YbB12 (Fm-3m): theory against experiment

C44. Calculations give 245 GPa with r2SCAN meta-GGA. Experiment gives 177.4 GPa (by ultrasonic pulse echo, on a single crystal).

Band gap. Calculations give 0.00 eV with r2SCAN meta-GGA, 0.00 eV with DFT-LDA, 0.00 eV with DFT (PBEsol), 0.00 eV with r2SCAN+rVV10, 0.00 eV with HSE06 hybrid DFT and 0.00 eV with PBEsol+D3(BJ)-ATM. In the lab it is 0.02 eV (face-centered cubic, single crystal, Arrhenius fit of Hall resistivity), 0.01 eV (cubic, NaCl-type arrangement of Yb and B12 cubo-octahedra, single crystal, dc resistivity) and 0.01 eV (cubic dodecaboride, single crystal, Arrhenius fit of electrical resistivity).

Volume. Calculations give 7.958 Å³/atom with PET-OMat-S (machine-learned potential), 7.7 Å³/atom with DFT-LDA, 7.977 Å³/atom with SCAN+rVV10, 7.97 Å³/atom with r2SCAN+rVV10, 8 Å³/atom with r2SCAN meta-GGA, 7.999 Å³/atom with MACE-MPA-0 (machine-learned potential), 7.773 Å³/atom with PBEsol+D3(BJ)-ATM, 7.891 Å³/atom with DFT (PBEsol) and 8.015 Å³/atom with HSE06 hybrid DFT. In the lab it is 7.98 Å³/atom (88 K, diffraction) and 7.98 Å³/atom (160 K, diffraction).